Computed values

formula; space group; case; method; remark; result; experiment
Cd2MgSSe3Zn; Pm; -; B3PW91; -; volume 26 Å3/atom; -
Au2Al3 intermetallic; P-3m1; -; PET-MAD-S 1.6 (machine-learned potential); -; "c44 26.04 GPa; Hill-averaged Poisson ratio 0.363; polycrystalline longitudinal elastic wave velocity vl 3.891 km/s; polycrystalline transverse sound velocity 1.805 km/s; θD from elastic constants 232.5 K"; -
Hg4MgSeTe4; Imm2; -; PBEsol; -; "G_Hill 13.62 GPa; isotropic Young's modulus in the Voigt–Reuss–Hill (VRH) scheme 36.88 GPa; Hill-averaged Poisson ratio 0.354; polycrystalline longitudinal elastic wave velocity vl 2.905 km/s; polycrystalline transverse sound velocity 1.379 km/s; θD from elastic constants 144.2 K"; -
Pd9Al2Sn; P-3m1; -; TM; -; electronic density of states near the Fermi level (within about 0.4 eV) 0.682 states/eV per atom; -
Nb4Ni intermetallic; Fmmm; -; vdW-DF2; -; volume 18 Å3/atom; -
Ir7Al intermetallic; Fm-3m; -; PBEsol; -; "lowest Γ-point phonon frequency excluding acoustic modes (imaginary reported as negative) 93.16 1/cm; electron-phonon coupling constant λ 0.381; average distance an electron travels between collisions at 300 K 7.998 nm"; -
HLiO3Pr2; Immm; -; r2SCAN; -; net magnetic moment μ 0.6 μB per atom; -
SrZrCo2 intermetallic; P4/mmm; cell parameters taken from CaZrCo2; HSE12s; -; "electronic density of states near the Fermi level (within about 0.2 eV) 0.553 states/eV per atom; spin polarization ratio near the Fermi energy -9.51 %; max. atomic spin moment ms 1.849 μ_B"; -
brownmillerite barium indate; -; under uniaxial strain of +2.4% in the [100] direction; PBEsol; without LO-TO splitting; top zone-centre optical mode 645 1/cm; -
Ge4S3Se; I4/mmm; -; LDA; doubtful: it includes the strain energy of another functional's geometry; ΔHf -0.3 eV atom⁻¹; -
Cd3MnSe4; R3m; -; r2SCAN+rVV10; not the ground state; volume 28 Å3/atom; -
CoPt4Ni; P4/mmm; -; MACE-MPA-0 (machine-learned potential); -; bulk modulus 244 GPa; -
scandium gallium aluminum nitride (ScGa2AlN4); Amm2; under uniaxial strain of -0.75% in the [100] direction; MACE-MPA-0 (machine-learned potential); -; "elastic strain energy 0.483 meV per atom; σ_uniaxial (tensile > 0) -1.712 GPa"; -
In2CuAg intermetallic; Pm; -; rev-vdW-DF2; -; volume 20 Å3/atom; -
MgBePb2As4; I-4; -; SCAN0; -; calculated energy gap 1.0 eV; -
sulvanite-type copper vanadium telluride; -; -; r2SCAN; -; "G_Hill 20.81 GPa; isotropic Young's modulus in the Voigt–Reuss–Hill (VRH) scheme 51.65 GPa; c11 60.37 GPa; c12 19.67 GPa; c44 21.12 GPa"; -
hafnium molybdenum antimonide (Hf2MoSb); P4/mmm; -; TPSS; -; volume 20 Å3/atom; -
SrAlPt2Ga4 intermetallic; Amm2; cell parameters taken from SrMgPt2Ga4; OFR2; -; calculated energy gap 0.0 eV; -
MgHfIrGa intermetallic; F-43m; -; SevenNet-l3i5 (machine-learned potential); -; ΔHf -0.5 eV atom⁻¹; -
Co3NiRu4 intermetallic; Im-3m; -; WC; -; net magnetic moment μ 0.7 μB per atom; -
CsO2PS; Immm; -; LDA; -; ΔHf -1.8 eV atom⁻¹; -
monoclinic wolframite-type copper tungstate; -; (010) plane strained biaxially by +2%; HSE06; "not the ground state; without LO-TO splitting"; top zone-centre optical mode 958 1/cm; unstrained CuWO4 (P-1): highest zone-centre phonon = 906 cm⁻¹ (single crystal, Raman scattering)
Mo2S2SeTe; P3m1; -; r2SCAN+rVV10; -; volume 20 Å3/atom; -
InO3Si; P-31m; -; PBEsol; -; calculated energy gap 1.8 eV; -